Simulation summary

With HSE06, we obtain for ZrSi2C3 [Imm2] (+3% uniaxial strain along [010], other dimensions held) a softest optical mode frequency at q = 0 (negative if unstable) of 177.7 cm⁻¹. In experiments on unstrained MoS2 (P63/mmc), the highest zone-centre phonon is 470 cm⁻¹ (300 K, infrared reflectivity). Calculations on 3R-MoS2 [R3m] (+3% uniaxial strain along [11-20]) with BEEF-vdW (remark: without LO-TO splitting) yield a highest phonon wavenumber at q = 0 (without LO–TO splitting) of 447 cm⁻¹. Calculations on ordered Ca2Ta0.5Nb0.5N3 [C2] with mBEEF (remark: doubtful: this method may have relaxed the cell to another structure than the given one) yield a directional harmonic mean hole mass ⟨1/mh*⟩⁻¹ of 1.124 m₀. With r2SCAN, we obtain for Cu1 Pd1 Sb2 [P-3m1] (at the lattice parameters of PdAuSb2) a basal-plane ρλ of 11.37 10⁻¹⁶ Ω m² and a ρλ figure of merit for c-axis transport of 16.48 10⁻¹⁶ Ω m². With N12, we obtain for Al1 As1 In2 P2 [P3m1] (remark: doubtful) an average electronic part of the relative permittivity of 9.773 and a n∞ (orientational average) of 3.126. When B1 P1 (F-43m) is measured, the smallest direct gap is 4.25 eV (film, photo- and electroreflectance). Calculations on B1 P1 [P-6m2] (-3% strain along the [1-100] axis, no transverse cell relaxation) with GW (G0W0 from HSE06) yield a calculated smallest direct gap of 1.334 eV. Calculations on Al4 Ga1 Zn1 [P4/mmm] with TM yield an average volume per atom of 15.5 Å3/atom. Calculations on Hg1 I3 P1 Zn2 [Pm] with LDA (remark: doubtful: it includes the strain energy of another functional's geometry) yield a ΔHf of -0.53 eV/atom. When unstrained Al1 As1 O4 (trigonal, P3121) is measured, the refractive index is 1.596 (at 589.6 nm). Calculations on Al1 As1 O4 [I-4] (biaxially strained by +2% in the (001) plane) with HSE06+BSE yield a binding energy Eb of the lowest-energy direct exciton of 1.912 eV, an energy of the first bright exciton of 5.440 eV and a real part of the complex refractive index at 589 nm with excitonic effects of 1.581. In the lab, unstrained O2 S1 Sc2 (P63/mmc) shows a volume of 13.43 Å³/atom (diffraction). Calculations on O2 S1 Sc2 [P-3m1] (biaxially strained by +1.5% in the (0001) plane) with MACE-MPA-0+D3(BJ) (machine-learned potential) yield an average volume per atom of 13.7 Å3/atom. Calculations on Br4 C6 O6 Ru2 [C2/m] (under an applied pressure of 0.5 GPa) with HSE06+D3(BJ) yield a calculated smallest direct gap of 3.558 eV. Calculations on Pd5AuCu2 [I4/mmm] with HSE06 (remark: doubtful: it includes the strain energy of another functional's geometry) yield a ΔHf of -0.13 eV/atom. Calculations on Pd1 Pt1 Ti2 [Cmmm] with MACE-MPA-0 (machine-learned potential) yield a ΔHf of -0.73 eV/atom. With PBEsol, we obtain for CdSn2Se2Te [P3m1] (-3% biaxial strain in the (0001) plane) (remark: without LO-TO splitting) a highest phonon wavenumber at q = 0 (without LO–TO splitting) of 154 cm⁻¹. Measurements on unstrained Ag (Fm-3m) find a plasma energy of 9.12 eV (Drude model), a plasma energy of 9.1 eV (300 K, infrared Drude fit) and a plasma energy of 9 eV. With AM05, we obtain for Ag (uniaxial strain ε = +0.8% along [111]) a D(E) averaged from about 0.2 eV below to about 0.2 eV above EF of 0.262 states/eV per atom, an average electron speed at the Fermi level of 14.20 10⁵ m/s, a free-carrier plasma energy averaged over all directions of 9.183 eV, a ħω_p,ab of 9.193 eV, an unscreened plasma frequency along c of 9.162 eV and an orientation-averaged ρλ product of 8.412 10⁻¹⁶ Ω m². Calculations on Ti3 W2 [R-3m] with PBEsol (remark: without LO-TO splitting) yield a highest phonon wavenumber at q = 0 (without LO–TO splitting) of 251 cm⁻¹. In experiments on Mo2 O8 Zr1 (C2/c), a = 11.433, b = 7.935, c = 7.46 Å (single crystal, single-crystal diffraction, on the paper's own axes). In experiments on unstrained Mo2 O8 Zr1 (monoclinic, C2/c), the density is 4.771 g/cm³ (powder, X-ray density, X-ray diffraction). With r2SCAN, we obtain for Mo2 O8 Zr1 [C2/c] (uniaxial strain ε = +1% along [100]) an a of 11.60 Å, a b lattice parameter of 7.861 Å, a length of lattice vector c of 7.483 Å, a crystallographic density Dx of 4.749 g cm⁻³, an avg. NN distance rNN of 1.828 Å and a minimum first-shell distance around Mo of 1.682 Å. Calculations on MoW2N3 [Cm] with HSE06 (remark: doubtful: it includes the strain energy of another functional's geometry) yield a ΔHf of -0.11 eV/atom. Calculations on TaW2Mo [Immm] with HSEsol yield a calculated band gap of 0.00 eV. With PET-MAD-S 1.6+D3(BJ) (machine-learned potential), we obtain for I4 Li1 Y1 [C2/m] a Hill-averaged shear modulus GH of 8.41 GPa, a Young's modulus E in the Hill approximation of 20.98 GPa and a polycrystalline Poisson's ratio ν (Hill average) of 0.247. Calculations on Cu1 Ga5 Zr3 [P-62m] with PET-OMat-S (machine-learned potential) (remark: without LO-TO splitting) yield a highest phonon wavenumber at q = 0 (without LO–TO splitting) of 222 cm⁻¹. Calculations on Al1 As1 Ga3 N3 [Cm] with PBEsol (remark: without LO-TO splitting) yield a highest phonon wavenumber at q = 0 (without LO–TO splitting) of 617 cm⁻¹. Calculations on As2 O1 S2 [Cmc21] with HSE06+D3(BJ) yield a calculated smallest direct gap of 1.745 eV. Calculations on ordered In0.5Al0.5As0.75Sb0.25 [R3m] with SG4 yield a softest optical mode frequency at q = 0 (negative if unstable) of 25.30 cm⁻¹. Experimentally, ZnGeN2 (Pna21) has a refractive index of 2.46 (film, at 632.8 nm, along c, ellipsometry). Calculations on orthorhombic ZnGeN2 [Pna21] (biaxially strained by +1.5% in the (001) plane) with r2SCAN yield a softest optical mode frequency at q = 0 (negative if unstable) of 130.3 cm⁻¹, an average electronic part of the relative permittivity of 5.597 and a n∞ (orientational average) of 2.366. Calculations on half-Heusler TiPtGe with QSGW yield a calculated band gap of 1.48 eV. With PBEsol, we obtain for Al4 Ni1 Pt1 [P4/mmm] a calculated band gap of 0.00 eV. With r2SCAN+rVV10, we obtain for Te4 V1 W1 [P-6m2] an average volume per atom of 25.9 Å3/atom. Calculations on F6 Li1 Te1 [Fm-3m] (at the lattice parameters of AgTeF6) with HSE06 yield a D(E) averaged from about 0.2 eV below to about 0.2 eV above EF of 0.482 states/eV per atom. With HSE06, we obtain for Cu4 Sb1 Sn1 [C2/m] (at the lattice parameters of Au4SnSb) a calculated band gap of 0.00 eV. With PBEsol, we obtain for Sb1 Ti1 Zn5 [P4/mmm] a D(E) averaged from about 0.2 eV below to about 0.2 eV above EF of 0.545 states/eV per atom, a Hill-averaged shear modulus GH of 42.53 GPa, a Young's modulus E in the Hill approximation of 109.8 GPa, a C11 of 120.5 GPa, a C12 of 73.03 GPa and a C13 of 64.00 GPa. With r2SCAN+SOC, we obtain for Au2 Cu1 Ti1 [P4/mmm] a D(E) averaged from about 0.2 eV below to about 0.2 eV above EF of 0.483 states/eV per atom, a maximum atom-resolved spin moment of 0.647 Bohr magnetons and a largest single-atom μ_orb (magnitude) of 0.014 Bohr magnetons.